First-principles data

compound & space group & case & theory & theoretical minimum direct band gap [eV] & experiment \\
\hline
monoclinic RbCl$_{2}$F & No. 8 & (010) facet, 11.5 Å film & HSE06 hybrid DFT & 4.375 & - \\
monoclinic Ba$_{3}$MoO$_{6}$ & No. 12 & - & HSE06 hybrid DFT & 3.783 & - \\
orthorhombic In$_{2}$AlP$_{3}$ & No. 36 & (110) facet, 8.0 Å film & DFT-LDA & 1.705 & - \\
monoclinic MgSnZn$_{2}$O$_{4}$ & No. 8 & - & DFT (PBEsol) & 1.733 & - \\
hexagonal KZnSb & No. 187 & (11$\bar{2}$0) facet, 4.5 Å film & HSE06 hybrid DFT & 1.472 & - \\
orthorhombic PbBiO$_{2}$Cl & No. 63 & (110) facet, 15.3 Å film & HSE06 hybrid DFT & 3.297 & PbBiO2Cl (Cmcm): optical gap 2.45 eV (at an unstated temperature, by diffuse reflectance, on a powder) \\
orthorhombic Ca$_{2}$HfO$_{4}$ & No. 55 & (100) facet, 14.2 Å film & HSE06 hybrid DFT & 3.709 & - \\
orthorhombic KCNS & - & (010) facet, 9.9 Å film & HSE06@PBE & 5.306 & - \\